Q: What does PET-OMAD-S (machine-learned potential) give for Hf2Si (No. 140) (+2.4% (001) biaxial strain, out-of-plane dimension fixed)?
A: The lowest optical phonon at the zone centre (negative if imaginary) is 94.12 cm⁻¹.

Q: What does PET-MAD-S 1.6 (machine-learned potential) give for Cu2ZnTiS4 (No. 121)?
A: The shear modulus (Hill average) is 21.21 GPa, the Young's modulus (Hill average) is 58.60 GPa, the elastic constant C11 is 100.1 GPa, the elastic constant C12 is 78.71 GPa, the elastic constant C13 is 71.86 GPa and the elastic constant C33 is 98.72 GPa.

Q: What does r²SCAN give for Na3NbS2Se2 (No. 42) (remark: without LO-TO splitting)?
A: The highest zone-center phonon frequency is 435 cm-1.

Task: estimate the HSE06 result for Ba2PtCuSb2 (No. 187).
Answer: density of states within about 0.2 eV of the Fermi level 0.263 states/eV per atom, shear modulus (Hill average) 28.12 GPa, Young's modulus (Hill average) 72.00 GPa, elastic constant C11 110.6 GPa, elastic constant C12 57.42 GPa and elastic constant C13 24.46 GPa

Q: What does PBEsol give for MgHgS2 (I-42d)?
A: The volume is 24 Å³/atom.

Task: estimate the r²SCAN result for ZrHfNbN3 (No. 156) (-2.25% (0001) biaxial strain, out-of-plane dimension fixed).
Answer: mean distance to the nearest neighbour 2.201 Å, shortest distance from Nb to its first shell of neighbours 2.196 Å and longest distance from Nb to its first shell of neighbours 2.229 Å

Task: estimate the SevenNet-0 (machine-learned potential) result for RhCuAl (No. 164).
Answer: volume 13 Å³/atom

Task: estimate the mBEEF result for TaPtAl (No. 216) (-1.2% uniaxial strain parallel to [110]).
Answer: energy relative to the unstrained cell 1.971 meV/atom and uniaxial stress, positive in tension -2.888 GPa

Q: What does LDA give for Y3Ag2Al (No. 164)?
A: The density of states within about 0.2 eV of the Fermi level is 0.744 states/eV per atom.

Task: estimate the PET-OMat-S (machine-learned potential) result for CsRbCa2Sb2 (No. 99).
Answer: volume 43 Å³/atom

Task: estimate the r²SCAN result for In2SSe2 (No. 109).
Answer: hole mass (harmonic mean over directions) 0.523 m_e

Q: What does OFR2 give for MgYZn2Pb (No. 119)?
A: The density of states within about 0.2 eV of the Fermi level is 0.240 states/eV per atom.

Q: What does PBEsol give for zircon-type LuAsO4?
A: The formation energy is -2.4 eV/atom.

When unstrained TiS3 (P21/m) is measured, the volume is 18.12 Å³/atom (293 K, diffraction).
Q: What does rVV10 give for TiS3 (Cmcm) (-0.75% biaxial strain in the (010) plane)?
A: The volume is 19 Å³/atom.

Q: What does r²SCAN give for CaMoN2 (No. 194)?
A: The lowest optical phonon at the zone centre (negative if imaginary) is 117.8 cm⁻¹.

Q: What does r²SCAN give for MgRuNi2C (No. 123)?
A: The density of states within about 0.2 eV of the Fermi level is 0.251 states/eV per atom.

Q: What does HSE06 give for Fr2Na3I5 (C2/m)?
A: The mean electron effective mass is 0.30 m_e.

Q: What does PBEsol+D3(BJ)-ATM give for K3H2F (No. 164)?
A: The formation energy is -1.1 eV/atom.

Q: What does PET-OMAD-S (machine-learned potential) give for NbAl3 (Pm-3m)?
A: The bulk modulus is 112 GPa.

Task: estimate the PET-OMat-S (machine-learned potential) result for W2SiGe (No. 65).
Answer: volume 15 Å³/atom

Q: What does PBEsol give for BaMgAu2Al2 (No. 164)?
A: The bulk modulus is 65 GPa.

Task: estimate the PBEsol result for Pt3In (No. 194).
Answer: phonon-limited resistivity at 300 K 31 μΩ cm

Q: What does HISS give for Sn2PbSiO8 (Cmm2)?
A: The computed band gap is 3.2 eV.

Q: What does HSE06 give for TaNiSi (No. 216) (P = 5 GPa)?
A: The computed band gap is 0.0 eV.